formula; space group; experiment; theory; remark; result
HgTe; F-43m; shear modulus 14.7 GPa, Young's modulus 39.4 GPa (290 K, Hill average from single-crystal stiffnesses), C11 54.8 GPa (zincblende, 290 K), C12 38.1 GPa (zincblende, 290 K), C44 21.23 GPa (single crystal, 298 K), Poisson's ratio 0.35 (290 K, Hill average from single-crystal stiffnesses); r²SCAN+D3(BJ); -; "modulus of rigidity (Hill average) 13.61 GPa; Young's modulus (Voigt–Reuss–Hill average) 36.87 GPa; C11 52.31 GPa; C12 37.34 GPa; C44 20.29 GPa; Hill-averaged Poisson ratio 0.355"
Cr2Te3; R-3; -; SevenNet-0 (machine-learned potential); -; "modulus of rigidity (Hill average) 20.00 GPa; Young's modulus (Voigt–Reuss–Hill average) 50.86 GPa; C11 62.50 GPa; C12 24.27 GPa; C13 26.66 GPa; C33 53.93 GPa"
Hf4Ir2Co; R-3m; -; PET-OMat-S (machine-learned potential); -; "modulus of rigidity (Hill average) 49.91 GPa; Young's modulus (Voigt–Reuss–Hill average) 135.9 GPa; C11 231.5 GPa; C12 136.3 GPa; C13 128.8 GPa; C33 220.6 GPa"
MoAg7; I4/mmm; -; DFT-PBEsol; not the ground state; "modulus of rigidity (Hill average) 35.56 GPa; Young's modulus (Voigt–Reuss–Hill average) 96.99 GPa; maximum zone-centre vibrational frequency of the computational cell 191.5 cm-1; Hill-averaged Poisson ratio 0.364; longitudinal wave speed c_L in a polycrystal 3.979 km s⁻¹; shear sound speed (polycrystalline) 1.841 km s⁻¹"